Computed values

Ga3InSe4 (space group No. 156), biaxial ε∥ = -2%, (0001) plane
functional: PBE+D3(BJ)
volume: 25 Å³/atom

delta-TaN (space group No. 225)
functional: PBE
volume: 11 Å³/atom
experimental value: TaN (P6/mmm): volume = 11.31 Å³/atom (diffraction)

Si3As3N (space group No. 176), biaxial ε∥ = -1.5%, (0001) plane
functional: PET-OMat-S+D3(BJ) (machine-learned potential)
volume: 20 Å³/atom

corundum-type In2O3 (space group R-3c)
functional: CHGNet 0.3.0 (machine-learned potential)
volume: 13 Å³/atom
experimental value: volume = 12.61 Å³/atom (diffraction)

MnS (space group Cmc21), -1.5% uniaxial strain along [100]
functional: PET-OMat-S+D3(BJ) (machine-learned potential)
volume: 21 Å³/atom
experimental value: unstrained MnS (F-43m): volume = 21.95 Å³/atom (diffraction)

trigonal Se
functional: PBE+D3(BJ)
volume: 24 Å³/atom
experimental value: volume = 26.10 Å³/atom (diffraction)

Zn2SeTe (space group No. 3)
functional: MACE-MPA-0 (machine-learned potential)
volume: 24 Å³/atom

4H-Ag (space group No. 194), initial space group P63/mmc
functional: PBEsol
volume: 17 Å³/atom
experimental value: volume = 18.04 Å³/atom (diffraction)

MnSe (space group No. 36)
functional: PBEsol
volume: 23 Å³/atom
experimental value: MnSe (P63mc): volume = 24.70 Å³/atom (diffraction)

SnMn6GeC2 (space group No. 123), biaxial ε∥ = -4.5%, (001) plane
functional: PBEsol
volume: 10 Å³/atom

NbRuSr2O6 (space group No. 123), biaxial ε∥ = -1.6%, (110) plane
functional: SevenNet-0 (machine-learned potential)
volume: 13 Å³/atom

GaLiGe (space group No. 186)
functional: CHGNet 0.3.0 (machine-learned potential)
volume: 18 Å³/atom
experimental value: volume = 17.07 Å³/atom (diffraction)